DFT results

Within DFT-PBE, ordered Sn₀.₅Ge₀.₅Si₂N₄ [Pm] is found to have a lattice constant a of 7.886 Å, a lattice constant b of 3.037 Å, a lattice constant c of 7.964 Å, a density of 4.149 g/cm³, a mean distance to the nearest neighbour of 1.772 Å and a β of the conventional cell of 119.3 °. Sc3InN4 [P-43m] (+0.5% biaxial strain in the (111) plane) was studied in DFT-PBE, where its lattice constant a equals 4.940 Å, its density equals 4.211 g/cm³, its mean distance to the nearest neighbour equals 2.125 Å, its shortest distance from N to its first shell of neighbours equals 2.113 Å, its longest distance from N to its first shell of neighbours equals 2.205 Å and its strain normal to the (111) plane equals -0.406 %. zinc telluride [F4̄3m] was studied in DFT-PBEsol, where its lattice constant a equals 6.064 Å, its density equals 5.747 g/cm³ and its mean distance to the nearest neighbour equals 2.626 Å. In experiments on it, a = 6.102 Å (sphalerite, 298 K) and the density is 5.636 g/cm³ (300 K). ordered Al₀.₅In₀.₅As [P3̄m1] (at 1 GPa) was studied in rVV10, where its lattice constant a equals 4.002 Å, its lattice constant c equals 14.85 Å, its density equals 4.702 g/cm³, its mean distance to the nearest neighbour equals 2.609 Å, its shortest distance from Al to its first shell of neighbours equals 2.424 Å and its longest distance from Al to its first shell of neighbours equals 2.424 Å. ordered Hf₀.₂₅Ti₀.₇₅Si₂ [C222] (+2% biaxial strain in the (001) plane) was studied in DFT-PBEsol, where its lattice constant a equals 8.450 Å, its lattice constant b equals 8.790 Å, its lattice constant c equals 4.796 Å, its density equals 5.098 g/cm³, its mean distance to the nearest neighbour equals 2.574 Å and its shortest distance from Hf to its first shell of neighbours equals 2.665 Å. Within DFT-PBEsol, hexagonal gallium(III) phosphide (+3% biaxial strain in the (11-20) plane) is found to have a lattice constant a of 3.904 Å, a lattice constant c of 6.505 Å, a density of 3.983 g/cm³, a mean distance to the nearest neighbour of 2.372 Å, a shortest distance from Ga to its first shell of neighbours of 2.372 Å and a longest distance from Ga to its first shell of neighbours of 2.418 Å. Experimentally, GaP (P63mc) has a = 3.842, c = 6.335 Å (nanostructure, synchrotron X-ray diffraction). Experimentally, unstrained GaP (F-43m) has a density of 4.13 g/cm³ (theoretical density). PtNiGeSi [Pm] (+1.5% uniaxial strain along [010]) was studied in DFT-PBE, where its lattice constant a equals 4.985 Å, its lattice constant b equals 3.453 Å, its lattice constant c equals 6.646 Å, its density equals 10.29 g/cm³, its mean distance to the nearest neighbour equals 2.422 Å and its shortest distance from Pt to its first shell of neighbours equals 2.456 Å. Within DFT-PBE, ordered Sc₀.₈Al₀.₂N [R3̄m] (-2.4% biaxial strain in the (0001) plane) is found to have a lattice constant a of 3.062 Å, a lattice constant c of 38.62 Å, a density of 4.398 g/cm³, a mean distance to the nearest neighbour of 2.177 Å, a shortest distance from Al to its first shell of neighbours of 2.101 Å and a longest distance from Al to its first shell of neighbours of 2.101 Å. Within DFT-PBE, Ag6TeSe5 [P3m1] (-4.5% biaxial strain in the (0001) plane) is found to have a lattice constant a of 4.233 Å, a lattice constant c of 19.68 Å, a density of 6.359 g/cm³, a mean distance to the nearest neighbour of 2.553 Å, a shortest distance from Ag to its first shell of neighbours of 2.557 Å and a longest distance from Ag to its first shell of neighbours of 2.763 Å. Within PBE+D3(BJ), SnBi2Sb2Te7 [P-3m1] is found to have a lattice constant a of 4.352 Å, a lattice constant c of 23.60 Å, a density of 7.179 g/cm³, a mean distance to the nearest neighbour of 3.074 Å, a shortest distance from Te to its first shell of neighbours of 3.022 Å and a longest distance from Te to its first shell of neighbours of 3.247 Å. YRe₂SiC [Cmcm] (+0.75% uniaxial strain along [100]) was studied in DFT-PBEsol, where its lattice constant a equals 3.943 Å, its lattice constant b equals 10.77 Å, its lattice constant c equals 7.212 Å, its density equals 10.88 g/cm³, its mean distance to the nearest neighbour equals 2.191 Å and its shortest distance from C to its first shell of neighbours equals 1.930 Å. Cd₂HgSeTe₂ [I4̄m2] was studied in DFT-PBEsol, where its lattice constant a equals 4.522 Å, its lattice constant c equals 18.95 Å, its density equals 6.510 g/cm³ and its mean distance to the nearest neighbour equals 2.737 Å. wurtzite beryllia [P6₃mc] was studied in DFT-PBEsol, where its lattice constant a equals 2.696 Å, its lattice constant c equals 4.378 Å, its density equals 3.014 g/cm³, its mean distance to the nearest neighbour equals 1.646 Å and its shortest distance from Be to another atom equals 1.646 Å. In the lab, BeO (P63mc) shows a = 2.698, c = 4.377 Å (bromellite (zincite type), 299 K, X-ray diffraction) and a density of 3.03 g/cm³ (293 K). Within DFT-PBEsol, Ba₂MnFeO₆ [P4/mmm] (+2% biaxial strain in the (001) plane) is found to have a lattice constant a of 3.964 Å, a lattice constant c of 7.658 Å, a density of 6.642 g/cm³, a mean distance to the nearest neighbour of 2.105 Å, a shortest distance from Ba to its first shell of neighbours of 2.756 Å and a longest distance from Ba to its first shell of neighbours of 2.803 Å. Within DFT-PBE, ScCoAl [Amm2] is found to have a lattice constant a of 8.133 Å, a lattice constant b of 5.188 Å and a lattice constant c of 8.817 Å. Within DFT-PBEsol, W2NbMoGe2Si6 [Pm] (-1% biaxial strain in the (001) plane) is found to have a lattice constant a of 6.422 Å, a lattice constant b of 3.202 Å, a lattice constant c of 8.035 Å, a density of 8.746 g/cm³, a mean distance to the nearest neighbour of 2.607 Å and a shortest distance from W to its first shell of neighbours of 2.594 Å. Within DFT-PBE, PdNi₉Al₂ [P4/mmm] is found to have a lattice constant a of 3.600 Å, a lattice constant c of 10.72 Å, a density of 8.231 g/cm³, a mean distance to the nearest neighbour of 2.516 Å, a shortest distance from Al to its first shell of neighbours of 2.512 Å and a longest distance from Al to its first shell of neighbours of 2.546 Å. Within DFT-PBEsol, Pb₂Cd₃S₄Se [Imm2] (+0.75% biaxial strain in the (001) plane) is found to have a lattice constant a of 4.273 Å, a lattice constant b of 4.328 Å, a lattice constant c of 31.53 Å, a density of 5.460 g/cm³, a mean distance to the nearest neighbour of 2.635 Å and a shortest distance from Pb to its first shell of neighbours of 2.813 Å. Within DFT-PBEsol, Mn₃Ga [Pm3̄n] is found to have a lattice constant a of 4.460 Å, a density of 8.783 g/cm³ and a mean distance to the nearest neighbour of 2.296 Å. As measured, Mn3Ga (tetragonal, I4/mmm) has a density of 7184 kg/m³ (300 K, from X-ray cell). PtSeS [P3m1] (+3% biaxial strain in the (0001) plane) was studied in r2SCAN+D3(BJ), where its lattice constant a equals 3.744 Å, its lattice constant c equals 14.64 Å, its density equals 8.580 g/cm³, its mean distance to the nearest neighbour equals 2.473 Å, its shortest distance from S to its first shell of neighbours equals 2.436 Å and its longest distance from S to its first shell of neighbours equals 2.447 Å. Within DFT-PBEsol, ε-tantalum mononitride [P6̄2m] (+3% biaxial strain in the (0001) plane) is found to have a lattice constant a of 5.332 Å, a lattice constant c of 2.857 Å, a density of 13.81 g/cm³, a mean distance to the nearest neighbour of 2.112 Å, a shortest distance from N to its first shell of neighbours of 2.078 Å and a longest distance from N to its first shell of neighbours of 2.181 Å. Experimentally, unstrained TaN (ε, hexagonal, P-62m) has a = 5.185, c = 2.908 Å (powder, Debye-Scherrer X-ray diffraction) and a density of 13800 kg/m³, or 13.8 g/cm³. Within DFT-PBEsol, Cr₃GaB₄ [Pmmm] (+2.4% biaxial strain in the (001) plane) is found to have a lattice constant a of 2.984 Å, a lattice constant b of 2.999 Å, a lattice constant c of 7.925 Å, a density of 6.297 g/cm³, a mean distance to the nearest neighbour of 1.958 Å and a strain normal to the (001) plane of -1.618 %. Ta₂TiVC₄ [Pmmm] (+0.8% biaxial strain in the (010) plane) was studied in DFT-PBEsol, where its lattice constant a equals 3.100 Å, its lattice constant b equals 4.332 Å, its lattice constant c equals 6.203 Å, its density equals 10.14 g/cm³, its mean distance to the nearest neighbour equals 2.166 Å and its shortest distance from C to its first shell of neighbours equals 2.166 Å. RuO2 [P42/mnm] (at 3 GPa) was studied in DFT-PBE, where its lattice constant a equals 4.503 Å, its lattice constant c equals 3.115 Å, its density equals 6.998 g/cm³, its mean distance to the nearest neighbour equals 1.947 Å, its shortest distance from O to its first shell of neighbours equals 1.947 Å and its longest distance from O to its first shell of neighbours equals 1.989 Å. In experiments on RuO2 (P42/mnm) at ambient pressure, a = 4.49, c = 3.106 Å. In experiments on RuO2 (tetragonal, P42/mnm) at ambient pressure, the density is 6970 kg/m³ (298 K). Within DFT-r2SCAN, Cd₅ZnS₅Se [P2] is found to have a lattice constant a of 5.841 Å, a lattice constant b of 5.840 Å, a lattice constant c of 9.226 Å, a density of 4.820 g/cm³, a mean distance to the nearest neighbour of 2.473 Å and a β of the conventional cell of 108.4 °. Within DFT-PBEsol, TiBi₂AlO₆ [R3̄] is found to have a lattice constant a of 5.541 Å, a lattice constant c of 12.90 Å, a density of 8.552 g/cm³, a mean distance to the nearest neighbour of 2.027 Å, a shortest distance from Ti to its first shell of neighbours of 2.006 Å and a longest distance from Ti to its first shell of neighbours of 2.006 Å. Within DFT-PBEsol, ordered Mg₀.₅Zn₀.₂₅Cd₀.₂₅O [P4̄m2] (-2% uniaxial strain along [110]) is found to have a lattice constant a of 3.300 Å, a lattice constant c of 9.421 Å, a density of 4.703 g/cm³, a mean distance to the nearest neighbour of 2.002 Å, a shortest distance from O to its first shell of neighbours of 1.974 Å and a longest distance from O to its first shell of neighbours of 2.188 Å. Within DFT-PBEsol, InAlB2Sb4 [Cm] (-1% biaxial strain in the (001) plane) is found to have a lattice constant a of 13.87 Å, a lattice constant b of 3.996 Å, a lattice constant c of 7.079 Å, a density of 5.575 g/cm³, a mean distance to the nearest neighbour of 2.393 Å and a shortest distance from Sb to its first shell of neighbours of 2.260 Å. Within DFT-PBE, ZrTi₄V₂N₇ [R3m] (+1% biaxial strain in the (0001) plane) is found to have a lattice constant a of 3.044 Å, a lattice constant c of 51.32 Å, a density of 5.839 g/cm³, a mean distance to the nearest neighbour of 2.124 Å, a shortest distance from Ti to its first shell of neighbours of 2.119 Å and a longest distance from Ti to its first shell of neighbours of 2.149 Å. Within DFT-PBE, Ru₄Ge₃C [R3] (+0.5% uniaxial strain along [0001]) is found to have a lattice constant a of 7.062 Å, a lattice constant c of 7.748 Å, a density of 9.441 g/cm³, a mean distance to the nearest neighbour of 2.193 Å, a shortest distance from C to its first shell of neighbours of 2.045 Å and a longest distance from C to its first shell of neighbours of 2.125 Å. ordered SrGa₁.₅Al₂.₅ [P2] was studied in DFT-PBEsol, where its lattice constant a equals 6.213 Å, its lattice constant b equals 6.230 Å, its lattice constant c equals 6.305 Å, its density equals 4.036 g/cm³, its mean distance to the nearest neighbour equals 2.744 Å and its β of the conventional cell equals 118.9 °. Ni₂SeO [P4/mmm] (at 2.5 GPa) was studied in DFT-PBEsol, where its lattice constant a equals 3.244 Å, its lattice constant c equals 4.520 Å, its density equals 7.413 g/cm³, its mean distance to the nearest neighbour equals 2.260 Å, its shortest distance from Se to its first shell of neighbours equals 2.260 Å and its longest distance from Se to its first shell of neighbours equals 2.294 Å.